Simulation summary

HSE run on Ga2LaSb (space group P4/mmm, #123) finished: computed E_gap = 0.00 eV
LDA run on SnAu (space group P6/mmm, #191) (remark: doubtful: it relaxed to a cell whose proportions differ from the given one's by over 8%) finished: cell volume per atom = 23.0 Å3/atom [experiment: SnAu (P63/mmc): volume 22.35 Å³/atom (diffraction)]
HSE run on Mn2Cu2TeO6 (space group C2/m, #12) (remark: not the ground state) finished: cell volume per atom = 14.0 Å3/atom
HSE run on Heusler Co2MnSi (space group Fm-3m, #225) finished: computed E_gap = 0.00 eV [experiment: band gap 0 eV (full-Heusler, metallic, no gap)]
SevenNet-0 (machine-learned potential) run on MoZr5 (space group Cmmm, #65), at 16 GPa (remark: doubtful: it relaxed to a cell whose proportions differ from the given one's by over 8%) finished: cell volume per atom = 18.8 Å3/atom
r²SCAN run on Zn4SSePo2 (space group I-42m, #121), +2% uniaxial strain along [110] finished: strain energy = 2.098 meV per atom, applied uniaxial stress (σ > 0 for tension) = 1.333 GPa
r2SCAN+D3(BJ) run on C5H12O4 (space group I-4, #82), at 2 GPa finished: computed E_gap = 5.79 eV
MACE-MPA-0 (machine-learned potential) run on Rh4NiAgZn6 (space group I4/mmm) finished: bulk modulus K = 142 GPa
GGA-PBEsol run on RbSmO2 (space group R-3m), +0.75% uniaxial strain along [0001] finished: electronic density of states near the Fermi level (within about 0.2 eV) = 1.610 states/eV per atom, mean magnitude of the group velocity on the Fermi surface = 0.528 10⁵ m/s, spin polarization near the Fermi level = 100 %, maximum site-projected spin moment = 5.034 μB, strain energy = 0.272 meV per atom, applied uniaxial stress (σ > 0 for tension) = 0.865 GPa
r²SCAN run on CsInCl3 (space group Pm-3m) finished: mass per unit volume = 3.717 g/cc, mean nearest-neighbour distance = 2.928 angstrom, cell length a = 5.408 angstrom, In-site bond length averaged over the 6 nearest neighbours = 2.704 angstrom
r²SCAN run on IrMnP (space group P-62m, #189) finished: mass per unit volume = 11.25 g/cc, mean nearest-neighbour distance = 2.398 angstrom, cell length a = 6.179 angstrom, length of lattice vector c = 3.724 angstrom, Ir-site bond length averaged over the 4 nearest neighbours = 2.390 angstrom
LDA run on In3Ir4Fe (space group P4/mmm, #123), -2.4% biaxial strain in the (001) plane finished: magnetic moment = 0.46 μ_B/atom
GGA-PBEsol run on SnNa2H5F (space group I4mm, #107) finished: formation energy from the elements = -0.37 eV atom⁻¹
LDA run on PdTa (space group P4/nmm, #129), -1% uniaxial strain along [100] finished: electronic density of states near the Fermi level (within about 0.2 eV) = 0.569 states/eV per atom, mean magnitude of the group velocity on the Fermi surface = 4.445 10⁵ m/s, strain energy = 0.529 meV per atom, applied uniaxial stress (σ > 0 for tension) = -0.930 GPa
r²SCAN run on Ti6AlSn (space group Pmm2) finished: cell volume per atom = 17.3 Å3/atom
r²SCAN run on PtIrGe2Si2 (space group R-3m, #166), -1.2% biaxial strain in the (0001) plane finished: cell volume per atom = 16.4 Å3/atom
HISS run on MoZrTi2Se8 (space group C2/m, #12), +1.5% biaxial strain in the (100) plane finished: magnetic moment = 0.18 μ_B/atom
r²SCAN run on Zr5Ge3 (space group P63/mcm, #193), -1% biaxial strain in the (0001) plane finished: cell length a = 7.997 angstrom, length of lattice vector c = 5.645 angstrom, mass per unit volume = 7.159 g/cc, mean nearest-neighbour distance = 2.755 angstrom, shortest Zr–neighbor distance in the first coordination shell = 2.732 angstrom, longest center-to-vertex distance in the Zr coordination polyhedron = 3.516 angstrom [experiment: unstrained Zr5Ge3 (Mn5Si3 type, P63/mcm): density 7.29 g/cm³ (x-ray density); unstrained Zr5Ge3 (hexagonal Mn5Si3-type, P63/mcm): a = 8.049, c = 5.613 Å (powder, XRD Rietveld refinement)]
GGA-PBEsol run on NiFe7 (space group Cmmm, #65), +3.6% biaxial strain in the (001) plane, other dimensions held finished: magnetic moment = 2.12 μ_B/atom
r2SCAN+D3(BJ) run on CI3F3Si (space group C2/m, #12) finished: computed min. direct gap = 3.355 eV
LDA run on Ag3P11 (space group Cm, #8) (remark: doubtful) finished: electron band mass = 0.30 mₑ
r²SCAN run on SnZnNa2S4 (space group I-42m, #121) finished: hole effective mass (harmonic mean over directions) = 1.587 mₑ, median optical transition energy = 6.545 eV
PET-OMat-S (machine-learned potential) run on FeMo4 (space group I4/m, #87) finished: C44 = 82.50 GPa, Voigt-Reuss-Hill Poisson ratio ν_VRH = 0.324, longitudinal wave speed cL in a polycrystal = 5.806 km/s, vt (polycrystal) = 2.964 km/s, Debye temperature (elastic) = 400.7 K
PET-OMAD-S (machine-learned potential) run on Ni5GaP (space group P4/mmm), -1% biaxial strain in the (100) plane finished: cell volume per atom = 11.1 Å3/atom